First-principles data

Within HSE06, KTiO6I (P312) is found to have a calculated electronic band gap of 3.74 eV. Within HISS, a (100)-oriented surface of SrZn3 (Pmmn) (film thickness 8.6 Å) is found to have a calculated electronic band gap of 0.00 eV. Within HSE06, a (110)-oriented surface of ZrW4Mo5 (P4/mmm) (film thickness 6.7 Å) is found to have a calculated electronic band gap of 0.00 eV. A (100)-oriented surface of HfZrAs2S2 (Imm2) (film thickness 3.6 Å) was studied in HSE06 (remark: doubtful: the gap is so narrow that the bands may be crossed or inverted), where its calculated electronic band gap equals 0.06 eV. Within LDA, AgCdHgBSe4 (I-4) (remark: doubtful: the gap is so narrow that the bands may be crossed or inverted) is found to have a calculated electronic band gap of 0.09 eV. Pd5Cu4 (I4/mmm) was studied in HSE03, where its calculated electronic band gap equals 0.00 eV. Within HSE06, a (001)-oriented surface of Mg3Pd3Ga2 (Cmcm) (film thickness 6.5 Å) is found to have a calculated electronic band gap of 0.00 eV. Within HSE06, a thin (110)-oriented layer of V4WRu (≈8 Å thick, Ru → Fe substitution at the outermost Ru sites) is found to have a calculated electronic band gap of 0.00 eV. Ca3MgNb2N6 (P1) was studied in PBEsol, where its calculated electronic band gap equals 1.39 eV. ScHf4N4 (I4/m) was studied in r2SCAN, where its calculated electronic band gap equals 0.00 eV. Within SG4, Ni2AuSn4 (R-3m) is found to have a calculated electronic band gap of 0.00 eV. A (100)-oriented surface of Ba2ThS6 (P4_2/nmc) (film thickness 10.9 Å) was studied in HISS, where its calculated electronic band gap equals 2.67 eV. In the lab, bulk Ba2ThS6 (P42/nmc) shows a band gap of 2.46 eV (optical measurement). Within TM, a thin (100)-oriented layer of Ti2ZnAl3 (roughly 8 angstroms thick, using the ordered phase's crystallographic axes, outermost aluminum atoms replaced by gallium) is found to have a calculated electronic band gap of 0.00 eV. A (11-20)-oriented surface of KCdSbCl6 (P312) (film thickness 10.3 Å) was studied in N12-SX, where its calculated electronic band gap equals 4.26 eV. Within rVV10, Hf2Zr2VSe10 (C2/m) is found to have a calculated electronic band gap of 0.00 eV. A (110)-oriented surface of PtPd4 (I4/m) (film thickness 4.3 Å) was studied in HSE06, where its calculated electronic band gap equals 0.00 eV. Within HSE06, a (010) film of Ti4In (about 8 Å thick ({001} on the underlying tetragonal axes), with Al for the outermost In) is found to have a calculated electronic band gap of 0.00 eV. A 2D sheet of TaSn3S2Se6 (P2/m) (N = 2 layers) was studied in r2SCAN+D3(BJ)+SOC, where its calculated electronic band gap equals 0.00 eV. Within vdW-DF2, Y3RuAl3Sn2 (P-62m) is found to have a calculated electronic band gap of 0.00 eV. A (101)-oriented surface of BaFe2Se4 (I4/m) (film thickness 8.6 Å) was studied in vdW-DF-cx (remark: not the ground state; doubtful), where its calculated electronic band gap equals 0.00 eV. Within PBEsol, a (010)-oriented surface of LiSnBr3 (P2_1/m) (film thickness 6.5 Å) is found to have a calculated electronic band gap of 2.02 eV. Within HISS, a (110)-oriented surface of Ir2PdGa3 (P4/mmm) (film thickness 8.2 Å) is found to have a calculated electronic band gap of 0.00 eV. Within LDA, the (10-10) surface of In5Sn (R32) (6.6 Å film) is found to have a calculated electronic band gap of 0.00 eV. Within HSE06, Rb2NaMnO4 (P2_1/m) is found to have a calculated electronic band gap of 3.69 eV.